According to SevenNet-0 (machine-learned potential), Ga2Al2P3N (space group #156) has a formation energy of -0.43 eV/atom.
At the DFT-LDA level, AuGaTe2 (space group #122) (uniaxial strain ∥ [110]: +3.6%) shows an energy relative to the unstrained cell of 6.995 meV/atom and a uniaxial stress, positive in tension of 2.178 GPa.
At the r2SCAN+D3(BJ)-ATM level, BiSbOSe2 (space group #36) (remark: doubtful: it includes the strain energy of another functional's geometry) shows an energy of mixing from Bi2OSe2 and Sb2OSe2 in the Cmc21 structure of 23.89 meV/atom.
According to HISS, CePdP (space group #194) has a net magnetic moment of 0.34 μB/atom.
According to HSE06+D3(BJ), 1T-SnSe2 has a calculated smallest direct gap of 1.879 eV. Experiment gives it a smallest direct gap of 1.62 eV (optical measurement).
At the MS2 level, ScRhCu2 (space group I4/mmm) shows a volume of 13.8 Å³/atom.
According to LDA (VWN), Zr3Ir6FeCo2 (space group #12) (remark: not the ground state; doubtful: it includes the strain energy of another functional's geometry) has an energy of mixing from ZrIr2Co and ZrIr2Fe in the P4/mmm structure of -0.162 meV/atom.
According to HSE06 hybrid DFT, Mo2IrSi3 (space group #123) has a bulk modulus of 253 GPa.
At the GGA-PBEsol level, Ti2PdAg (space group #123) shows a mean Fermi velocity of 3.251 10⁵ m/s, a shear modulus (Hill average) of 53.68 GPa, a Young's modulus (Hill average) of 143.6 GPa, an elastic constant C11 of 225.8 GPa, an elastic constant C12 of 98.69 GPa and an elastic constant C13 of 117.6 GPa.
According to r2SCAN+D3(BJ)-ATM, K2HgSiS3Se (space group #8) (remark: without LO-TO splitting) has a highest zone-center phonon frequency of 527 cm-1.
At the r2SCAN+D3(BJ) level, CaThF6 (space group #225) shows a formation energy of -4.26 eV/atom.
According to SevenNet-l3i5 (machine-learned potential), Ta2CoAl3 (space group #166) (uniaxial strain ∥ [11-20]: +1%) has a lowest optical phonon at the zone centre (negative if imaginary) of 66.77 cm⁻¹.
At the r2SCAN meta-GGA level, Sn2Hg4Se5Te (space group #156) shows a density of states within about 0.4 eV of the Fermi level of 0.166 states/eV per atom.
At the HSE06+D3(BJ) level, ordered CdBr0.25Cl1.75 (space group #6) (remark: doubtful) shows a hole mass (harmonic mean over directions) of 1.237 m_e.
According to MACE-MPA-0 (machine-learned potential), YAgOSe (space group R-3m) has an elastic constant C44 of 45.94 GPa, a Poisson's ratio (Hill average) of 0.315, a longitudinal speed of sound in a polycrystal of 4.294 km/s, a transverse speed of sound in a polycrystal of 2.232 km/s and an elastic Debye temperature of 278.1 K.
According to GGA-PBEsol, Nb6CN5 (space group #162) has a density of states within about 0.4 eV of the Fermi level of 0.289 states/eV per atom, a shear modulus (Hill average) of 201.2 GPa, a Young's modulus (Hill average) of 503.4 GPa, an elastic constant C11 of 604.4 GPa, an elastic constant C12 of 223.7 GPa and an elastic constant C13 of 177.3 GPa.
At the HSEsol level, Ga3BN2P2 (space group P-4m2) (on the lattice of Al3BN2P2) shows a calculated band gap of 1.20 eV.
At the PET-MAD-S 1.6 (machine-learned potential) level, BaAgCuSi (space group R3m) (remark: without LO-TO splitting) shows a highest zone-center phonon frequency of 255 cm-1.
At the HSE06 hybrid DFT level, Cs2Zn2SnTe4 (space group C2/m) shows a lowest optical phonon at the zone centre (negative if imaginary) of 38.45 cm⁻¹.
At the r2SCAN meta-GGA level, NaLaGeO4 (space group #129) shows a lowest optical phonon at the zone centre (negative if imaginary) of 67.37 cm⁻¹.
According to WC, NiAs-type PtSn has a volume of 20.4 Å³/atom. As measured, it has a volume of 19.91 Å³/atom (diffraction).
At the HSE06 hybrid DFT level, Mg2YAg (space group #216) shows a density of states within about 0.2 eV of the Fermi level of 0.520 states/eV per atom, a mean Fermi velocity of 5.135 10⁵ m/s, a shear modulus (Hill average) of 25.14 GPa, a Young's modulus (Hill average) of 64.85 GPa, an elastic constant C11 of 69.91 GPa and an elastic constant C12 of 42.24 GPa.
According to GGA-PBEsol, Cd3As2O8 (space group #2) has a formation energy of -1.27 eV/atom. Measurements on Cd3As2O8 (phase not stated) find a formation enthalpy of -1934.3 kJ/mol, or -1.5421 eV/atom (298.15 K).
According to BLYP, CaAuCuGe2 (space group #119) has a density of states within about 0.2 eV of the Fermi level of 0.334 states/eV per atom.